## Sr2AgAu5Ga8 [I4mm]
r²SCAN results
electronic density of states near the Fermi level (within about 0.4 eV): 0.342 states/eV per atom

## NbGe2 [P6422], neutral Ge-on-Nb antisite, 27-atom cell, Ge-rich
LDA results
remark: doubtful: it includes the strain energy of another functional's geometry
E_f: 2.1 eV

## Sn2InAu8 [#12]
HSE results
remark: doubtful: it includes the strain energy of another functional's geometry
E_form: 0.0 eV per atom

## triclinic cupric tungstate [#2]
HSE results
remark: not the ground state
calculated widest gap in the density of states around E_F: 2.928 eV
calculated HOMO-LUMO energy gap ΔE_HL: 2.928 eV
maximum spin magnetic moment on a single atom: 0.781 Bohr magnetons
observed: band gap 2.3 eV, ordered moment 0.67 μB (for Cu)